Simulation summary

compound  space group  theory  remark  result  measured
orthorhombic Ca2MgRh2  Immm  DFT-PBEsol  -  lowest optical phonon frequency at Γ (imaginary shown as negative) 73.27 cm-1  -
tetragonal BaIrCoB2  I-4m2  DFT-PBEsol  doubtful: it relaxed to a cell whose proportions differ from the given one's by over 8%  density of states within about 0.4 eV of the Fermi energy 0.377 states/eV per atom; maximum phonon frequency at Γ (simulation cell) 783.9 cm-1  -
tetragonal ZnWO4  I4_1/a  DFT-PBEsol  doubtful: it relaxed to a cell whose proportions differ from the given one's by over 8%  mean atomic volume 10.9 Å3/atom  ZnWO4 (P2/c): volume 11.03 Å³/atom (diffraction)
CdRh2Zn  Fm-3m  DFT-HSE06  without LO-TO splitting  highest Γ-point phonon frequency 212 cm-1  -
tetragonal In2AlGaS4  I-42m  DFT (LDA)  -  heat of formation -0.80 eV per atom  -
triclinic Pt10GaSn  P-1  PET-OMat-S (machine-learned potential)  -  mean atomic volume 15.9 Å3/atom  -
Na2In3Br4Cl  C2/m  DFT-PBEsol  -  harmonic mean of the directional hole effective masses 0.838 m_e; shear modulus (VRH average) 7.20 GPa; polycrystalline Young's modulus (Hill) 19.07 GPa; maximum phonon frequency at Γ (simulation cell) 159.5 cm-1; mixing energy relative to Na2In3Br5 and Na2In3Cl5 in the C2/m structure 4.084 meV per atom; isotropic Poisson ratio (VRH) 0.324  -
CoRh3Se8  R-3m  v2-sregTM  -  calculated energy band gap 0.00 eV  -